MgLa2Ni2 (P4/mbm): calculated and measured properties

Lattice constant a. Measurements give 7.645 Å (X-ray diffraction) and 7.654 Å (Mo2FeB2 type). Calculations give 7.589 Å with PBE and 7.49 Å with PBEsol.

Lattice constant c. Experiment gives 3.944 Å (X-ray diffraction) and 3.926 Å (Mo2FeB2 type). Calculations give 3.862 Å with PBEsol and 3.932 Å with PBE.